DFT results

[rigid-ion Morse (force field)] GeMg2O6Sn in R3: Hill shear modulus = 106.9 GPa, E_VRH = 272.7 GPa, elastic stiffness constant C11 = 350.5 GPa, elastic stiffness constant C12 = 128.2 GPa, elastic stiffness constant C13 = 131.5 GPa, elastic stiffness constant C33 = 339.7 GPa
[PBE+D3(BJ)] AsCd2I in P3m1 (remark: doubtful: the k-mesh, or the interpolation on it, may be too coarse): Hill shear modulus = 5.27 GPa, E_VRH = 14.87 GPa, elastic stiffness constant C11 = 51.10 GPa, elastic stiffness constant C12 = 42.50 GPa, polycrystalline Poisson's ratio ν (Hill average) = 0.410, longitudinal wave velocity of the polycrystalline aggregate = 2.544 km s⁻¹
[PBE] In4S3Se3 in R32 (remark: doubtful): Hill shear modulus = 17.59 GPa, E_VRH = 48.25 GPa, elastic stiffness constant C11 = 95.89 GPa, elastic stiffness constant C12 = 60.11 GPa, elastic stiffness constant C13 = 40.65 GPa, elastic stiffness constant C33 = 90.36 GPa
[PET-OMat-S (machine-learned potential)] CoSi8W3 in Immm: Hill shear modulus = 115.1 GPa, E_VRH = 289.6 GPa
[SevenNet-l3i5 (machine-learned potential)] cubic perovskite BaMoO3 in Pm-3m: Hill shear modulus = 30.60 GPa, E_VRH = 85.85 GPa, elastic stiffness constant C11 = 170.2 GPa, elastic stiffness constant C12 = 135.3 GPa, elastic stiffness constant C44 = 44.52 GPa, polycrystalline Poisson's ratio ν (Hill average) = 0.403 [experiment: shear modulus = 94 GPa (cubic perovskite)]
[MACE-MPA-0 (machine-learned potential)] K2SbNbO6 in Fm-3m: Hill shear modulus = 108.7 GPa, E_VRH = 262.4 GPa, elastic stiffness constant C11 = 327.1 GPa, elastic stiffness constant C12 = 59.78 GPa, elastic stiffness constant C44 = 94.68 GPa, polycrystalline Poisson's ratio ν (Hill average) = 0.206
[PET-MAD-S 1.6+D3(BJ) (machine-learned potential)] CdCl4Hg in C2/m: Hill shear modulus = 8.47 GPa, E_VRH = 22.83 GPa, polycrystalline Poisson's ratio ν (Hill average) = 0.347
[MACE-MPA-0 (machine-learned potential)] MgSiN2 in P3m1: Hill shear modulus = 43.30 GPa, E_VRH = 117.8 GPa, elastic stiffness constant C11 = 233.7 GPa, elastic stiffness constant C12 = 88.96 GPa, elastic stiffness constant C13 = 74.74 GPa, elastic stiffness constant C33 = 326.8 GPa [experiment: MgSiN2 (Pna21): shear modulus = 113 GPa (powder), Young's modulus = 281 GPa (ceramic)]
[MACE-MPA-0 (machine-learned potential)] ScInO3 in R3c: Hill shear modulus = 71.38 GPa, E_VRH = 186.7 GPa, elastic stiffness constant C11 = 274.4 GPa, elastic stiffness constant C12 = 134.2 GPa, elastic stiffness constant C13 = 103.9 GPa, elastic stiffness constant C33 = 234.2 GPa
[PBEsol] AlB2Sb3 in C222_1: Hill shear modulus = 54.11 GPa, E_VRH = 132.8 GPa, polycrystalline Poisson's ratio ν (Hill average) = 0.227, empirical-model Hv = 8.171 GPa, longitudinal wave velocity of the polycrystalline aggregate = 5.332 km s⁻¹
[rev-vdW-DF2] KH in Fm-3m: Hill shear modulus = 11.88 GPa, E_VRH = 28.05 GPa, elastic stiffness constant C11 = 33.10 GPa, elastic stiffness constant C12 = 5.40 GPa, elastic stiffness constant C44 = 10.72 GPa
[MACE-MPA-0 (machine-learned potential)] ruthenium monosilicide in P2_13, same cell size and shape as CoSi: Hill shear modulus = 207.0 GPa, E_VRH = 541.1 GPa, elastic stiffness constant C11 = 720.5 GPa, elastic stiffness constant C12 = 341.4 GPa, elastic stiffness constant C44 = 219.5 GPa
[MACE-MPA-0 (machine-learned potential)] rock-salt GaAs in Fm-3m: Hill shear modulus = 35.42 GPa, E_VRH = 91.71 GPa, total energy per atom referenced to the wurtzite (B4) structure = 287.4 meV atom⁻¹ [experiment: GaAs (F-43m): shear modulus = 48.7 GPa, Young's modulus = 118 GPa]
[MACE-MPA-0 (machine-learned potential)] Mg2O4Zr in Fd-3m: Hill shear modulus = 53.04 GPa, E_VRH = 140.2 GPa, elastic stiffness constant C11 = 182.5 GPa, elastic stiffness constant C12 = 105.3 GPa, elastic stiffness constant C44 = 65.64 GPa, polycrystalline Poisson's ratio ν (Hill average) = 0.322
[MACE-MPA-0 (machine-learned potential)] Al2GaInO6 in P-3m1: Hill shear modulus = 89.24 GPa, E_VRH = 231.1 GPa, elastic stiffness constant C11 = 288.9 GPa, elastic stiffness constant C12 = 158.5 GPa, elastic stiffness constant C13 = 119.0 GPa, elastic stiffness constant C33 = 318.4 GPa
[PBEsol] rock-salt InN in Fm-3m: Hill shear modulus = 104.6 GPa, E_VRH = 262.6 GPa, total energy per atom referenced to the wurtzite (B4) structure = 165.3 meV atom⁻¹, polycrystalline Poisson's ratio ν (Hill average) = 0.255, longitudinal wave velocity of the polycrystalline aggregate = 6.111 km s⁻¹, transverse wave speed cT in a polycrystalline solid = 3.503 km s⁻¹
[PET-MAD-S 1.6 (machine-learned potential)] WMoN2 in C2/m: Hill shear modulus = 177.2 GPa, E_VRH = 449.6 GPa
[PET-MAD-S 1.6 (machine-learned potential)] wurtzite AlN in P63mc: Hill shear modulus = 126.5 GPa, E_VRH = 311.4 GPa, elastic stiffness constant C11 = 378.6 GPa, elastic stiffness constant C12 = 118.0 GPa, elastic stiffness constant C13 = 96.51 GPa, elastic stiffness constant C33 = 357.9 GPa [experiment: shear modulus = 131 GPa (ceramic, average over several tests, plate impact tests), Young's modulus = 310 GPa (ceramic, 99.8% purity), C11 = 411 GPa (wurtzite, single crystal, Brillouin scattering), C12 = 149 GPa (wurtzite, 298 K), C13 = 100 GPa (wurtzite, 300 K), C33 = 395 GPa (wurtzite)]
[r2SCAN] C2HfSi in R3m (remark: doubtful: the cell is unstable against strain in DFT): Hill shear modulus = 37.67 GPa, E_VRH = 105.3 GPa, elastic stiffness constant C11 = 302.2 GPa, elastic stiffness constant C12 = 91.88 GPa, elastic stiffness constant C13 = 97.24 GPa, elastic stiffness constant C33 = 384.9 GPa
[MACE-MPA-0 (machine-learned potential)] AlInN3Sc in P3m1: Hill shear modulus = 109.4 GPa, E_VRH = 278.7 GPa, elastic stiffness constant C11 = 376.1 GPa, elastic stiffness constant C12 = 145.1 GPa, elastic stiffness constant C13 = 102.0 GPa, elastic stiffness constant C33 = 395.1 GPa
[MACE-MPA-0 (machine-learned potential)] CaZrO2Se in P4/mmm: Hill shear modulus = 48.30 GPa, E_VRH = 124.5 GPa, elastic stiffness constant C11 = 250.3 GPa, elastic stiffness constant C12 = 69.89 GPa, elastic stiffness constant C13 = 35.26 GPa, elastic stiffness constant C33 = 143.5 GPa
[PET-OMat-S (machine-learned potential)] Cd2SeTe in P-4m2: Hill shear modulus = 14.18 GPa, E_VRH = 38.00 GPa, elastic stiffness constant C11 = 63.56 GPa, elastic stiffness constant C12 = 21.93 GPa, elastic stiffness constant C13 = 33.74 GPa, elastic stiffness constant C33 = 50.17 GPa
[MACE-MPA-0 (machine-learned potential)] Al2Ga4N3P3 in Cm: Hill shear modulus = 42.81 GPa, E_VRH = 111.3 GPa, polycrystalline Poisson's ratio ν (Hill average) = 0.300, empirical-model Hv = 6.464 GPa, longitudinal wave velocity of the polycrystalline aggregate = 6.006 km s⁻¹, transverse wave speed cT in a polycrystalline solid = 3.212 km s⁻¹
[PBEsol] HfO3SeZr in Pmm2: Hill shear modulus = 30.49 GPa, E_VRH = 79.53 GPa, polycrystalline Poisson's ratio ν (Hill average) = 0.304, longitudinal wave velocity of the polycrystalline aggregate = 3.919 km s⁻¹, transverse wave speed cT in a polycrystalline solid = 2.080 km s⁻¹
[PET-OMat-S (machine-learned potential)] fluorite-type Al2Cu in Fm-3m: Hill shear modulus = 42.30 GPa, E_VRH = 110.5 GPa, elastic stiffness constant C11 = 144.2 GPa, elastic stiffness constant C12 = 70.57 GPa, elastic stiffness constant C44 = 46.44 GPa, polycrystalline Poisson's ratio ν (Hill average) = 0.306 [experiment: Al2Cu (I4/mcm): shear modulus = 41.4 GPa (4.2 K, ultrasonic pulse-echo), Poisson's ratio = 0.34; Al2Cu (body-centred tetragonal, I4/mcm): Young's modulus = 105 GPa]
[PET-OMat-S (machine-learned potential)] CMoTi in I-4m2: Hill shear modulus = 67.84 GPa, E_VRH = 181.8 GPa, elastic stiffness constant C11 = 399.3 GPa, elastic stiffness constant C12 = 138.7 GPa, elastic stiffness constant C13 = 121.9 GPa, elastic stiffness constant C33 = 219.5 GPa
[EAM (force field)] AlFeNi3Pd3 in P-4m2: Hill shear modulus = 39.41 GPa, E_VRH = 107.6 GPa, elastic stiffness constant C11 = 159.0 GPa, elastic stiffness constant C12 = 121.1 GPa, elastic stiffness constant C13 = 119.0 GPa, elastic stiffness constant C33 = 159.4 GPa
[GFN1-xTB (tight binding)] ruthenium in Fm-3m: Hill shear modulus = 151.5 GPa, E_VRH = 367.8 GPa, energy relative to hcp = 23.86 meV atom⁻¹, polycrystalline Poisson's ratio ν (Hill average) = 0.214, longitudinal wave velocity of the polycrystalline aggregate = 5.904 km s⁻¹, transverse wave speed cT in a polycrystalline solid = 3.560 km s⁻¹ [experiment: Ru (P63/mmc): shear modulus = 172.6 GPa, Young's modulus = 410 GPa (293 K); Ru (hcp, P63/mmc): Poisson's ratio = 0.25, longitudinal speed of sound = 6534 m/s, transverse speed of sound = 3740 m/s]
[MACE-MPA-0 (machine-learned potential)] Ge2HfO8Si in C2/m: Hill shear modulus = 126.5 GPa, E_VRH = 317.7 GPa
[PBEsol] B2InN3 in Cmc2_1: Hill shear modulus = 152.6 GPa, E_VRH = 383.7 GPa, polycrystalline Poisson's ratio ν (Hill average) = 0.257, longitudinal wave velocity of the polycrystalline aggregate = 8.844 km s⁻¹, transverse wave speed cT in a polycrystalline solid = 5.057 km s⁻¹
[PET-OMat-S (machine-learned potential)] Co3Fe5Pt2 in P4/mmm: Hill shear modulus = 73.09 GPa, E_VRH = 194.5 GPa, elastic stiffness constant C11 = 265.0 GPa, elastic stiffness constant C12 = 136.7 GPa, elastic stiffness constant C13 = 166.3 GPa, elastic stiffness constant C33 = 255.5 GPa
[Stillinger-Weber (force field)] Hg2Te3Zn in Imm2: Hill shear modulus = 15.87 GPa, E_VRH = 42.63 GPa, polycrystalline Poisson's ratio ν (Hill average) = 0.343, longitudinal wave velocity of the polycrystalline aggregate = 2.999 km s⁻¹, transverse wave speed cT in a polycrystalline solid = 1.466 km s⁻¹, θD^el = 154.7 K